First-principles data

Calculations on Sr3Co8C6 (Fmmm) with PBE yield a calculated E_CBM − E_VBM over the mesh k-points only (may exceed the true E_g, taken as 0 if below 0.1 eV) of 0.00 eV.
With SevenNet-0 (machine-learned potential), we obtain for rock-salt NbC a bulk modulus B_0 of 295 GPa. Measurements on NbC (Fm-3m) find a bulk modulus of 281 GPa (powder, synchrotron X-ray diffraction in a diamond anvil cell to 38 GPa).
Calculations on W3ZrSi4 (Pmm2, #25) with PBEsol yield a length of lattice vector a of 3.098 Å, a b lattice parameter of 7.625 Å, a c-axis length of 5.182 Å, a mass density of 10.24 g/cc, a mean nearest-neighbour distance of 2.542 Å and a d_min(W–first shell) of 2.484 Å.
With PBE, we obtain for Sn3Cd2MgO6 (P3m1, #156) (same cell size and shape as MgCd2Zn3O6) a DOS within ~0.4 eV of E_F of 0.211 states/eV per atom.
With PET-OMAD-S (machine-learned potential), we obtain for Sr2H2ClBr (P4mm, #99) a V/N of 19.9 Å³/atom.
Calculations on BP (F-43m, #216) (same cell size and shape as BAs) with MACE-MPA-0 (machine-learned potential) yield a modulus of rigidity (Hill average) of 76.72 GPa, a Hill-averaged Young's modulus of 181.1 GPa, a stiffness matrix element C11 of 171.4 GPa, a stiffness matrix element C12 of 55.83 GPa, a stiffness matrix element C44 of 92.72 GPa and a ν_H of 0.180. In experiments on unstrained BP (F-43m), the shear modulus is 136 GPa, the Young's modulus is 324 GPa, the C11 is 315 GPa (293 K) and the Poisson's ratio is 0.19. In experiments on unstrained BP (zincblende, F-43m), the C12 is 100 GPa (298 K, Brillouin scattering) and the C44 is 160 GPa (298 K, Brillouin scattering).
With PET-OMAD-S (machine-learned potential), we obtain for ordered Sc0.5Al0.5N (P-3m1, #164) a minimum optical phonon frequency ω_min at the Γ point (imaginary modes negative) of 121.7 cm-1.
With rev-vdW-DF2, we obtain for MoPtS4 (P2/m, #10) (pressurized to 0.5 GPa) a maximum distance from Mo to its first-shell neighbors of 2.433 Å and a volumetric change of -1.225 %.
With vdW-DF-cx, we obtain for PbTiCSn (P3m1, #156) (pressurized to 8 GPa) a calculated band-gap energy of 0.00 eV.
Calculations on TiGeSi (Fdd2, #43) (pressurized to 3 GPa) with PBE yield a length of lattice vector a of 4.896 Å, a b lattice parameter of 8.648 Å, a c-axis length of 8.390 Å, a mass density of 5.556 g/cc, a mean nearest-neighbour distance of 2.577 Å and a d_min(Ti–first shell) of 2.578 Å.
Calculations on Al4Ba (I4/mmm, #139) with PBEsol yield a V/N of 23.1 Å³/atom.
With HSE06, we obtain for a sheet of CdHgBr4 an E_vac − E_CBM of 4.65 eV.
Calculations on CaBrCl (P2/m) (-2.4% biaxial strain in the (001) plane) with PBEsol yield a maximum distance from Br to its first-shell neighbors of 2.888 Å.
Calculations on WMoGeSi3 (Amm2) (-2.25% uniaxial strain along [010], other dimensions held) with PBE yield a strain energy per atom of 10.15 meV/atom and a uniaxial normal stress (compression negative) of -10.60 GPa.
Calculations on Cu3TeS3Cl (R3m, #160) ((10-10) plane strained biaxially by -0.8%) with PBE (remark: without LO-TO splitting) yield an ω_max(Γ) of 335 cm-1. Measurements on unstrained Cu3TeS3Cl (R3m) find a highest zone-centre phonon of 359 cm⁻¹ (powder, Raman).
Calculations on Pd3Ni3Sb2 (I-4m2, #119) with MACE-MPA-0 (machine-learned potential) (remark: without LO-TO splitting) yield an ω_max(Γ) of 199 cm-1.
With r²SCAN, we obtain for Pb3Sr (Pm-3m, #221) ((111) plane strained biaxially by +2%) (remark: doubtful) an average band velocity magnitude at E_F of 5.318 10⁵ m/s.
With MACE-MPA-0 (machine-learned potential), we obtain for VMnO4 (Cmcm, #63) ([100] axis strained uniaxially by +1.5%) (remark: doubtful: it relaxed to a cell whose proportions differ from the given one's by over 8%) a V/N of 12.9 Å³/atom.
With PBEsol, we obtain for alpha-Mg3Bi2 (P-3m1) a V/N of 28.2 Å³/atom.
Calculations on Sr3O2Se (P-3m1, #164) with mBJ yield a hole effective mass m_h* harmonically averaged over directions of 0.782 m0.
Calculations on gray antimony (Sb) ([0001] axis strained uniaxially by +1.5%) with PBE+SOC (remark: doubtful: the k-mesh, or the interpolation on it, may be too coarse) yield a DOS within ~0.2 eV of E_F of 0.067 states/eV per atom.
Calculations on InGa3Te2Se2 (P3m1) (-1% uniaxial strain along [0001]) with r²SCAN+D3(BJ)-ATM yield a calculated band-gap energy of 0.53 eV.
With r²SCAN, we obtain for GaIn3PAs3 (Pm, #6) a calculated minimum vertical band gap of 0.396 eV.
With LDA, we obtain for Ge2Ga2Se5 (P-3m1, #164) a minimum optical phonon frequency ω_min at the Γ point (imaginary modes negative) of -46.95 cm-1.